tetragonal CoCr$_{3}$Sn$_{2}$ (P4mm, #99) by DFT-LDA -> magnetic moment per atom 0.00 μB/atom
AgCuMnSiTe4 (I-4) by HSE -> magnetic moment per atom 0.62 μB/atom
Ruddlesden-Popper Sr3Fe2O6 (I4/mmm), +1.5% shear strain between [001] and [110] by GGA-PBEsol (remark: not the ground state) -> magnetic moment per atom 0.76 μB/atom
monoclinic Br$_{3}$Cl$_{3}$Rb$_{2}$V$_{2}$ (Pm, #6) by HSE (remark: not the ground state) -> magnetic moment per atom 0.60 μB/atom
trigonal CdMgMn$_{4}$Te$_{6}$ (P3m1, #156), lattice parameters set to MgCdZn$_{4}$Te$_{6}$ values by MS2 -> magnetic moment per atom 1.67 μB/atom
tetragonal AuNi (P4/nmm, #129), at 6 GPa by DFT-LDA -> magnetic moment per atom 0.21 μB/atom
hexagonal B$_{2}$Fe (P6/mmm, #191), lattice parameters set to MoB$_{2}$ values by HSE -> magnetic moment per atom 1.21 μB/atom
V6CuAu (Pm-3) by r²SCAN+rVV10 (remark: doubtful) -> magnetic moment per atom 0.33 μB/atom
tetragonal FeInRh$_{2}$ (P4/mmm, #123), uniaxially strained by -4.5% along [100] by GGA-PBEsol -> magnetic moment per atom 1.05 μB/atom
D022 VPt3 (I4/mmm), +3% biaxial strain in the (100) plane, other dimensions held by HSE -> magnetic moment per atom 0.34 μB/atom; vs expt.: unstrained VPt3 (I4/mmm): saturation moment per atom 0.025 μB (4.2 K, high-field magnetization to 150 kOe)
ThCr2Si2-type GdIr$_{2}$Si$_{2}$, (001) biaxial strain, ε = +2% by HSE -> magnetic moment per atom 0.00 μB/atom
TaMnRh2 (P4/mmm) by HSE (remark: doubtful: it relaxed to a cell whose proportions differ from the given one's by over 8%) -> magnetic moment per atom 1.00 μB/atom
trigonal MgMnO$_{6}$Te (P312, #149) by r²SCAN (remark: not the ground state) -> magnetic moment per atom 0.33 μB/atom
AuBe5-type Ni$_{5}$Zr (F$\bar{4}$3m, #216) by PBEsol+SOC -> magnetic moment per atom 0.08 μB/atom
orthorhombic BaMnNiSb$_{2}$ (F222, #22) by GGA-PBEsol -> magnetic moment per atom 0.67 μB/atom
L12-ordered CoNi$_{3}$ by HSE -> magnetic moment per atom 1.08 μB/atom; vs expt.: Co0.25Ni0.75 (alloy, Fm-3m): saturation moment per atom 0.89 μB
tetragonal Ba$_{2}$MnO$_{2}$P$_{2}$Zn$_{2}$ (I4/mmm, #139) by GGA-PBEsol -> magnetic moment per atom 0.50 μB/atom
NiNO2F6 (Cmmm), at 1.5 GPa by optB86b-vdW -> magnetic moment per atom 0.10 μB/atom
tetragonal Co$_{4}$Fe$_{3}$Ga (P4/mmm, #123) by optB86b-vdW+SOC -> magnetic moment per atom 1.77 μB/atom
beta-MnNi, uniaxially strained by +1.5% along [111] by HSE -> magnetic moment per atom 2.50 μB/atom
tetragonal Cr$_{2}$LuSi$_{2}$ (I4/mmm, #139) by HSEsol -> magnetic moment per atom 0.00 μB/atom
orthorhombic AgAuRuV (Pmmm, #47) by WC (remark: doubtful) -> magnetic moment per atom 0.28 μB/atom
orthorhombic Ba$_{2}$FeO$_{3}$ (Immm, #71) by DFT-LDA -> magnetic moment per atom 0.44 μB/atom
cubic Cu$_{6}$O$_{8}$Si (F$\bar{4}$3m, #216) by optB86b-vdW+U -> magnetic moment per atom 0.40 μB/atom